Simulation summary

* zinc-blende AlP in F-43m, on the r2SCAN structure: HISS calculated least direct gap 4.72 eV; vs observed: smallest direct gap 3.6 eV (298 K, at zone centre)
* K3Ta2AsSe11 in Cc: PBEsol formation energy -0.71 eV/atom
* Ho2Ba3P4S16 in Pbcn, no. 60: vdW-DF2 lattice constant a 19.705 Å, lattice constant b 10.549 Å, lattice constant c 12.967 Å; vs observed: a = 19.088, b = 10.248, c = 12.565 Å (293 K, diffraction, on the paper's own axes)
* zinc blende aluminium antimonide: MS2 longitudinal speed of sound 4.85 km/s, transverse speed of sound 2.77 km/s, Debye temperature 294 K; vs observed: longitudinal speed of sound 4.85 km/s (298 K), transverse speed of sound 2.84 km/s, Debye temperature 292 K
* rock salt argentous fluoride in Fm-3m, no. 225: revPBE lattice constant a 5.126 Å; vs observed: a = 4.936 Å (rock salt, 300 K, powder X-ray diffraction)
* FeCr2O4 in Fd-3m: revPBE+D3 (remark: D3 may have made this false) isotropic shear modulus 55.0 GPa, isotropic Young's modulus 150 GPa, isotropic Poisson's ratio 0.362, elastic constant C11 232 GPa, elastic constant C12 157 GPa, elastic constant C13 157 GPa; vs observed: shear modulus 104.9 GPa (chromite, spinel, single crystal, 298 K), C11 322.5 GPa (chromite, single crystal, 298 K), C12 144 GPa (chromite, spinel, single crystal, 298 K)
* CeB4 in P4/mbm: PBEsol net magnetic moment 0.00 μB/atom
* calcium diiodide (CaI2) in P-3m1, no. 164: rev-vdW-DF2 lattice constant a 4.457 Å, lattice constant c 6.957 Å; vs observed: a = 4.48 Å (CdI2 type)
* YAG (yttrium aluminium garnet) in Ia-3d, no. 230: rVV10 isotropic shear modulus 104 GPa, isotropic Young's modulus 259 GPa, isotropic Poisson's ratio 0.248, elastic constant C11 307 GPa, elastic constant C12 104 GPa, elastic constant C13 104 GPa; vs observed: shear modulus 114 GPa (single crystal, 295 K, from measured single-crystal elastic constants), Young's modulus 282 GPa, Poisson's ratio 0.25 (garnet, single crystal, laser rod material), C11 333 GPa (cubic), C12 106.4 GPa (single crystal)
* C15 yttrium dialuminide: PET-OMATPES (a learned potential that was trained on r²SCAN), at its own relaxed structure and not DFT's formation energy -0.58 eV/atom; vs observed: formation enthalpy -160 kJ/mol (give or take 0.026, at 298 K, by high-temperature Calvet calorimetry)
* uranium tetraboride (UB4) in P4/mbm, no. 127: vdW-DF3-opt2 net magnetic moment 0.00 μB/atom
* cubic Heusler GaMnNi2: PBE+D3 net magnetic moment 1.01 μB/atom; vs observed: saturation moment per atom 1.05 μB
* KEuSiS4 in P21: vdW-DF-cx spin moment of Eu 6.37 μB
* ZrSe3 in P21/m: BLYP (remark: it relaxed far from the starting structure) calculated least direct gap 0.84 eV
* lithium hydride (LiH) in Fm-3m, no. 225: vdW-DF2 (remark: without LO-TO splitting) highest zone-center phonon frequency 476 cm-1; vs observed: highest zone-centre phonon 590.4 cm⁻¹ (zone-centre TO phonon)
* silver(I) iodate (AgIO3) in Pca21, no. 29: r²SCANh formation energy -0.29 eV/atom; vs observed: formation enthalpy -169 kJ/mol (orthorhombic, 298 K)